First-principles data

GGA-PBE run on Al4GeO8 (001) surface (space group No. 12), 22.7 Å thick film finished: calculated bandgap = 2.05 eV
SevenNet-0 (machine-learned potential) run on Zr2Hf2Si3GeO16 (space group No. 115) finished: K0 = 204 GPa
GGA-PBEsol run on TiSi2O6 (space group No. 21) finished: volume = 15.7 Å³ per atom
PET-OMAD-S (machine-learned potential) run on NiAs-type SnCu (space group P63/mmc), (10-10) surface, 3.6 Å film finished: surface energy σ = 0.79 J m-2
PBE+D3(BJ) run on ReMo2WS8 (space group No. 6), sheet, 1 layer thick finished: mean NN distance = 2.390 Å, distance between the outermost atomic planes = 3.200 Å, a-axis lattice constant = 3.140 Å, lattice parameter b = 11.02 Å
r²SCAN run on InGaTe2 (space group I222) finished: volume = 31.1 Å³ per atom
HSE06@PBE run on Sn3Se2S4 (space group No. 2) finished: calculated bandgap = 1.56 eV
HSE06@PBE run on HfO2 (space group No. 137) finished: calculated minimum direct energy gap = 6.530 eV [measured: HfO2 (monoclinic, P21/c): smallest direct gap = 5.61 eV (powder, 300 K, diffuse reflectance)]
GGA-PBEsol run on cuprite Cu2O (111) surface, 7.3 Å thick film finished: ionization potential (IP) = 4.91 eV [measured: ionisation energy = 5.78 eV ((111) face, 90 K, 6 eV laser photoemission)]
SevenNet-0 (machine-learned potential) run on SnGe2SiO8 (space group No. 5) finished: volume = 16.4 Å³ per atom
r²SCAN run on NiPtGeSi (010) surface (space group No. 11), 3.5 Å thick film finished: mean NN distance = 2.272 Å, extent of the slab's atomic coordinates along the surface normal = 3.151 Å, shortest nearest-neighbor distance = 2.193 Å
r²SCAN run on B20 NiSi (space group P213), (001) surface, 6.8 Å film (remark: doubtful: it includes the strain energy of another functional's geometry) finished: surface energy σ = 1.03 J m-2
GGA-PBE run on AlBNP (11-20) surface (space group No. 156), 7.9 Å thick film finished: calculated minimum direct energy gap = 1.714 eV
r²SCAN run on Nb6AlGa (space group Pm-3), Zn substituting for Ga, 1 in 4 finished: a-axis lattice constant = 5.165 Å, mean distance between the dopant and its 12 nearest neighbours = 2.898 Å, relative variation of the volume per atom = -0.060 %
GGA-PBE run on Ge3Si5 (space group No. 8), Bi substituting for Ge (BiGe) (site 3 of 3), with 8.33% bismuth finished: a-axis lattice constant = 13.19 Å, lattice parameter b = 3.960 Å, c = 6.869 Å, mean distance between the dopant and its 4 nearest neighbours = 2.689 Å, relative variation of the volume per atom = 1.942 %
GGA-PBE run on Sn4ZnMgO10 (space group No. 38), Ga substituting for Sn (GaSn) (site 1 of 2), on 1 of 12 sublattice sites finished: maximum atom-resolved spin moment = 0.117 μB